{"formula": "Sb2Te2S", "case": "2D form", "xc": "DFT-PBE", "heat of formation [eV atom⁻¹]": -0.2}
{"formula": "monoclinic Ga4CaO7", "sg": "C2/c, #15", "case": "-2% strain applied along the [001] axis", "xc": "PET-MAD-S 1.6 (machine-learned potential)", "strain energy E_s [meV atom⁻¹]": 2.591, "longitudinal stress in uniaxial tension (+) or compression (−) [GPa]": -3.023}
{"formula": "monoclinic ordered Ga0.75Al0.25N", "sg": "C2/m, #12", "xc": "DFT-PBEsol", "remark": "doubtful", "m_e* [m0]": 0.28}
{"formula": "orthorhombic scandium niobate", "sg": "Cmmm, #65", "case": "under +3.6% shear between [100] and [001]", "xc": "HSEsol", "calculated minimum direct band gap [eV]": 3.583, "experiment": "unstrained ScNbO4 (monoclinic wolframite-type, P2/c): band gap = 4.8 eV (powder, UV-vis diffuse reflectance)"}
{"formula": "In8P3NAs4", "sg": "R3m", "xc": "DFT-PBEsol", "mean atomic volume [Å3/atom]": 25}
{"formula": "tetragonal Co2K4Rb2O5", "sg": "P42/mnm, #136", "xc": "DFT-r2SCAN", "calculated gap between occupied and unoccupied bands at the sampled k-points (may overestimate the band gap, reported as 0 below 0.1 eV) [eV]": 1.28}
{"formula": "alpha-cesium lead tribromide", "xc": "vdW-DF-cx", "calculated band gap E_g [eV]": 1.8}
{"formula": "tetragonal ZnSn2CdO4", "sg": "P4mm, #99", "xc": "HSE06@PBE", "calculated minimum direct band gap [eV]": 1.717}
{"formula": "lithium-intercalated graphite (LiC6)", "case": "biaxial ε_∥ = -3%, (0001) plane", "xc": "PET-OMAD-S (machine-learned potential)", "min. optical phonon freq. at Γ (imag. as negative) [cm^-1]": 229.0}
{"formula": "HgIn2S4", "sg": "P-42m", "xc": "DFT-PBE", "mean atomic volume [Å3/atom]": 27, "experiment": "HgIn2S4 (Fd-3m): volume = 22.57 Å³/atom (diffraction)"}
{"formula": "kappa-Co3AlC", "sg": "Pm-3m", "xc": "DFT-PBEsol", "remark": "doubtful", "mean density of states in a window of roughly ±0.2 eV centred on E_F [states/eV per atom]": 0.508}
{"formula": "6H-silicon carbide", "case": "biaxial ε_∥ = +0.8%, (0001) plane", "xc": "DFT-PBEsol", "directional harmonic mean hole mass ⟨1/m_h*⟩⁻¹ [m0]": 0.610, "experiment": "unstrained SiC (6H, P63mc): hole mass = 1 m_e"}